Crystal & Symmetry & System & Functional & Remark & Result & observed \\
\hline
Ba2CoSe2O6Cl2 & Pnnm & -1.5% uniaxial strain along [010] & DFT (PBEsol) & - & V/N 17.3 A^3/atom & unstrained Ba2CoSe2O6Cl2 (Pnnm): volume 17.72 Å³/atom (293 K, diffraction) \\
Sb2PI & P3m1 & at 1.5 GPa & r2SCAN+D3(BJ) & - & V/N 27.4 A^3/atom & - \\
MnCo$_3$Fe$_4$ & Im-3m & - & PET-OMat-S (machine-learned potential) & - & V/N 11.3 A^3/atom & - \\
In2Sn5 & C2/m & - & DFT (PBE) & - & minimum distance from In to its nearest neighbors 3.251 Å; largest In–ligand distance in the first coordination shell 3.910 Å & - \\
AuZn3 & Pm-3m & - & DFT (PBE) & - & compression modulus 95 GPa & - \\
gamma-Li$_3$AsO$_4$ & - & (001) biaxial strain, ε = -0.75% & SevenNet-0+D3(BJ) (machine-learned potential) & - & V/N 10.7 A^3/atom & - \\
InTiZrN & P-6m2 & (0001) biaxial strain, ε = -2.25% & DFT (PBE) & - & lattice parameter a 3.122 Å; c-axis length 14.83 Å; mass per unit volume 7.112 g cm⁻³; average nearest-neighbour interatomic distance 2.377 Å; minimum distance from N to its nearest neighbors 2.089 Å; largest N–ligand distance in the first coordination shell 2.265 Å & - \\
ordered Hf$_{0.5}$Ti$_{0.5}$O$_2$ & P2$_1$/c & uniaxial strain ε = -2% along [100] & PET-MAD-S 1.6 (machine-learned potential) & - & minimum optical phonon frequency ω$_{min}$ at the Γ point (imaginary modes negative) -143.1 cm^-1 & - \\
BaEuV2O6 & P4/mmm & - & PET-OMat-S (machine-learned potential) & - & second-order elastic constant C$_{44}$ 86.95 GPa; polycrystalline Poisson's ratio ν (Hill average) 0.387; longitudinal wave velocity of the polycrystalline aggregate 5.652 km s⁻¹; polycrystalline transverse sound velocity 2.428 km s⁻¹; Debye temperature from elastic wave velocities 352.6 K & - \\
alpha-MoSi$_2$ & I4/mmm & - & DFT (PBEsol) & - & V/N 13.2 A^3/atom & volume 13.42 Å³/atom (diffraction) \\
Ir2Co3 & Immm & - & DFT (r2SCAN) & - & D(E) averaged from about 0.2 eV below to about 0.2 eV above E$_F$ 1.088 states/eV per atom; spin polarization near E$_F$ -34.84 %; largest local magnetic moment (spin contribution) 1.991 μ_B & - \\
AlGa$_2$As$_3$ & Imm2 & (001) biaxial strain, ε = +2% & DFT (PBEsol) & - & minimum optical phonon frequency ω$_{min}$ at the Γ point (imaginary modes negative) 76.43 cm^-1 & - \\
Ti$_3$Lu$_4$O$_{12}$ & R-3 & pressure: 16 GPa & DFT (r2SCAN) & - & V/N 10.2 A^3/atom & - \\
PbFI & - & atomically thin sheet, biaxial strain ε$_∥$ = +1.5% & hybrid DFT (HSE06) & - & E$_{vac}$ − E$_{VBM}$ 7.28 eV & - \\
CdHgSSe & P3m1 & - & DFT (PBE) & - & shear modulus (VRH average) 14.80 GPa; modulus of elasticity (Hill average) 40.21 GPa; second-order elastic constant C$_{11}$ 68.42 GPa; second-order elastic constant C$_{12}$ 40.27 GPa; second-order elastic constant C$_{13}$ 32.62 GPa; second-order elastic constant C$_{33}$ 78.58 GPa & - \\
SnAuMgLi & F-43m & - & DFT (r2SCAN) & - & minimum optical phonon frequency ω$_{min}$ at the Γ point (imaginary modes negative) 102.3 cm^-1 & - \\
ordered Sn$_{0.75}$Ge$_{0.75}$Si$_{1.5}$N$_4$ & P1 & (010) biaxial strain, ε = -1.5% & DFT (PBEsol) & - & strain energy per atom 6.612 meV per atom; average of the two in-plane principal stresses (tension taken as positive) -5.368 GPa & - \\
ordered Sc$_{0.5}$Al$_{0.5}$N & P4/mmm & - & GW (G₀W₀@PBE) & - & computed band gap E$_g$ 1.63 eV & - \\
CoFe$_3$B$_4$ & Pm & uniaxial strain ε = -3% along [010] & RPBE & - & net spin moment 0.47 μ_B/atom & - \\
ordered CuGa$_{0.5}$Al$_{0.5}$O$_2$ & P-3m1 & - & GW (G₀W₀@PBE) & - & computed band gap E$_g$ 2.56 eV & CuGa0.5Al0.5O2 (alloy, R-3m): band gap 2.84 eV (optical absorption) \\
Al$_5$GaAs$_6$ & Cm & - & HSE06@PBE & - & computed band gap E$_g$ 2.06 eV & - \\
InZnKH$_6$ & P-6m2 & - & DFT (PBEsol) & - & direction-averaged hole mass m$_h$ (harmonic mean) 0.987 mₑ & - \\
CrNaTeS$_4$ & P2/m & - & DFT (PBEsol) & - & computed band gap E$_g$ 0.47 eV & - \\
Al$_7$As$_2$Sb$_5$ & R3m & - & DFT (PBE) & - & direction-averaged hole mass m$_h$ (harmonic mean) 0.173 mₑ & - \\
grattarolaite (Fe$_3$PO$_7$) & - & (0001) biaxial strain, ε = -2.25% & DFT (r2SCAN) & not the ground state & V/N 11.5 A^3/atom & unstrained Fe3PO7 (R3m): volume 11.54 Å³/atom (diffraction) \\
CoTi2O4 & Fd-3m & - & DFT (r2SCAN) & - & E$_f$ -2.66 eV per atom & - \\
BaSr2Cl6 & P-6 & -1.5% biaxial strain in the (0001) plane & DFT (PBEsol) & - & V/N 25.3 A^3/atom & - \\
CdS & P63mc & - & PET-MAD-S 1.6 (machine-learned potential) & - & V/N 25.4 A^3/atom & CdS (F-43m): volume 24.81 Å³/atom (diffraction) \\
Pd2AgLi & Fm-3m & - & PET-OMat-S (machine-learned potential) & - & compression modulus 96 GPa & - \\
ordered W$_{0.25}$Mo$_{0.75}$Se$_{0.5}$Te$_{1.5}$ & P-6m2 & sheared by +2.25% between the [11-20] and [1-100] axes & rev-vdW-DF2 & - & strain energy per atom 2.058 meV per atom; tangential stress 1.218 GPa & - \\
Cr$_2$MnO$_4$ & F-43m & (001) biaxial strain, ε = -2% & DFT (PBEsol) & - & net spin moment 0.86 μ_B/atom & unstrained Cr2MnO4 (spinel, Fd-3m): saturation moment per atom 0.171 μB (4 K) \\
Pb$_2$Co$_3$Fe$_3$C$_2$ & P-4m2 & - & PET-OMat-S (machine-learned potential) & - & Debye temperature from elastic wave velocities 351.9 K & - \\